Calculated properties

ScAg5 (C2/m)
functional: DFT (PBEsol)
formation enthalpy: -0.1 eV/atom

Au3NiSn3 (R-3)
functional: DFT (r2SCAN)
formation enthalpy: 0.0 eV/atom

TiCo intermetallic (Pnma, #62)
functional: DFT-LDA
remark: doubtful: it includes the strain energy of another functional's geometry
formation enthalpy: -0.4 eV/atom
experiment: TiCo (Pm-3m): formation enthalpy -82.6 kJ/mol, or -0.428 eV/atom (298 K, direct synthesis calorimetry)

uranium nickel antimonide (UNiSb2) (P4/nmm, #129)
functional: BEEF-vdW
remark: not the ground state
formation enthalpy: -0.4 eV/atom

AsSeI (C2/m, #12)
functional: MACE-MPA-0+D3(BJ) (machine-learned potential)
formation enthalpy: -0.4 eV/atom

Zr3Se4Te2 (C2/m, #12)
functional: OFR2
remark: doubtful: it includes the strain energy of another functional's geometry
formation enthalpy: -1.3 eV/atom

ZrFe6Ge4Si2 (P6/mmm, #191)
functional: DFT (r2SCAN)
remark: doubtful: this method may have relaxed the cell to another structure than the given one
formation enthalpy: -0.2 eV/atom

palladium selenide (PdSe) (R-3m, #166)
functional: rVV10
formation enthalpy: -0.2 eV/atom

Ir7Ag intermetallic (Fm-3m, #225)
functional: hybrid DFT (HSE06)
formation enthalpy: 0.3 eV/atom

Co3Ni intermetallic (I4/mmm, #139)
functional: PET-OMat-S (machine-learned potential)
formation enthalpy: 0.0 eV/atom

ordered In0.5Ga0.25Al0.25N (P3m1, #156)
functional: PET-OMAD-S (machine-learned potential)
formation enthalpy: -0.4 eV/atom

niobium tantalum carbide (Nb3TaC3) (R3m, #160)
functional: DFT (PBEsol)
formation enthalpy: -0.6 eV/atom